[r2SCAN] Rb2S4SeThZn2 (C2/c, No. 15): calculated E_g = 1.98 eV
[r²SCAN+D4] LaTe3 (Cmcm, No. 63): calculated E_g = 0.00 eV [lab value: band gap = 0 eV (a metal, no gap)]
[HSE06] Cu18In9Ga8CmO36 (P-3m1, No. 164): calculated E_g = 1.85 eV
[HSE06] CdPbS2 (R-3m, No. 166): calculated E_g = 1.50 eV
[HSE06] pyrochlore Cd2O7Ta2: calculated E_g = 3.65 eV [lab value: band gap = 3.35 eV]
[HSE06] Ag8AuO64Sc7Se16 (C2/m, No. 12): calculated E_g = 1.57 eV
[PBE0] Ca18Mg5O24Pt (P1, No. 1): calculated E_g = 4.78 eV
[HSE06] LiGaSi2N4 (I-4): calculated E_g = 4.57 eV
[HSE06] otavite (CCdO3): calculated E_g = 4.67 eV
[r2SCAN] AsFe2LaN (Cmcm, No. 63): calculated E_g = 0.00 eV
[r2SCAN] AlCo3Zr2 (P4332, No. 212): calculated E_g = 0.00 eV
[r2SCAN] CuNaPt (Imma, No. 74): calculated E_g = 0.00 eV
[HSE06] Li2HgBr4 (Fd-3m): calculated E_g = 2.87 eV
[r²SCAN+U] Cu2Ti5O12 (P21/c): calculated E_g = 1.93 eV
[HSE06] S6SnZn5 (C2/m, No. 12): calculated E_g = 2.33 eV
[HSE06] AlGeLiSe4 (I-4, No. 82): calculated E_g = 2.75 eV
[r²SCAN+rVV10] CaF2 (Fm-3m): calculated E_g = 7.97 eV [lab value: band gap = 12.0 eV]
[HSE06] AsGa4Li3Te6 (R3, No. 146): calculated E_g = 1.84 eV
[HSE06] As4Ga5Sb (Cmc21, No. 36): calculated E_g = 0.51 eV
[HSE06] AsF5 (P63/mmc, No. 194): calculated E_g = 7.27 eV
[r2SCAN] ZnGeF6 (R-3): calculated E_g = 5.52 eV
[DD-r²SCANH with spin-orbit coupling] NbO(PO4) (P4/n): calculated E_g = 6.18 eV
[r²SCANh] CaN16O24UZr22 (Pm, No. 6): calculated E_g = 2.68 eV
[r2SCAN] N5Ti4 (C2/m, No. 12): calculated E_g = 0.00 eV